According to r2SCAN+D3(BJ), RhO2F6 in P-1 (at 8 GPa) has a V/N of 10.7 Å³ per atom. Experimentally, RhO2F6 (P-1) at ambient pressure has a volume of 12.90 Å³/atom (diffraction).

At the DFT (r2SCAN) level, BaSrCrTaO6 in F-43m (2 GPa) (remark: not the ground state) shows a V/N of 12.5 Å³ per atom.

According to hybrid DFT (HSE06), In6PSb5 in C222 has a V/N of 33.3 Å³ per atom.

According to DFT (r2SCAN), Fe3PtNi2 in P3m1 has a V/N of 12.3 Å³ per atom.

At the PET-OMat-S (machine-learned potential) level, NiMn in R-3m shows a V/N of 10.7 Å³ per atom. In the lab, NiMn (P4/mmm) shows a volume of 11.89 Å³/atom (diffraction).

According to GFN1-xTB (tight binding), In6NP4As in P3m1 (2 GPa) has a V/N of 24.5 Å³ per atom.

At the HISS level, CdSn4SeTe4 in I4mm shows a V/N of 30.3 Å³ per atom.

According to SevenNet-l3i5 (machine-learned potential), ZrNbAl in P6_3/mmc has a V/N of 18.9 Å³ per atom.

According to DFT (r2SCAN), Hf8TeSeS2 in Imm2 has a V/N of 20.8 Å³ per atom.

According to DFT (PBEsol), ordered InP0.2As0.8 in I-4m2 ((001) plane strained biaxially by -1.2%) has a V/N of 27.3 Å³ per atom.

According to rVV10, 1T-CrSe2 has a V/N of 20.9 Å³ per atom.

According to PET-MAD-S 1.6 (machine-learned potential), Ge4SSeTe2 in R3m (at 6 GPa) has a V/N of 21.9 Å³ per atom.